Computed values

Calculations on IrRhAgGa in F-43m with GGA-PBEsol yield a volume of 14.4 Å³ per atom.

Calculations on BaO3 in Aea2 with SevenNet-0+D3(BJ) (machine-learned potential) yield a volume of 17.0 Å³ per atom.

Calculations on Cu2CdSnSe2Te2 in Fmm2 with DFT-LDA yield a volume of 26.5 Å³ per atom.

Calculations on Ba2ZrSnO6 in Fm-3m (at 1.5 GPa) with r²SCAN+rVV10 yield a volume of 14.2 Å³ per atom.

With HISS, we obtain for AsTaO4 in I4_1/a a volume of 10.9 Å³ per atom.

Calculations on Ta4Au in I4/m with r²SCAN+SOC yield a volume of 17.8 Å³ per atom.

With GGA-PBEsol, we obtain for PtIn2 in Fm-3m a volume of 21.6 Å³ per atom. In experiments on it, the volume is 21.48 Å³/atom (diffraction).

With PET-MAD-S 1.6 (machine-learned potential), we obtain for infinite-layer CaCuO2 (-1.5% [110] uniaxial strain) a volume of 11.5 Å³ per atom.

With SCAN, we obtain for CsCl-type SrCd a volume of 32.3 Å³ per atom. In experiments on it, the volume is 32.07 Å³/atom (diffraction).

Calculations on GaGeO3 in P-31m (-2.4% uniaxial strain along [11-20]) with GGA-PBEsol yield a volume of 12.4 Å³ per atom.

With WC, we obtain for GeSi3 in P3m1 (-2.4% isotropic strain within the (0001) plane) a volume of 19.9 Å³ per atom.

Calculations on GaSH in P1 with vdW-DF-cx yield a volume of 19.4 Å³ per atom.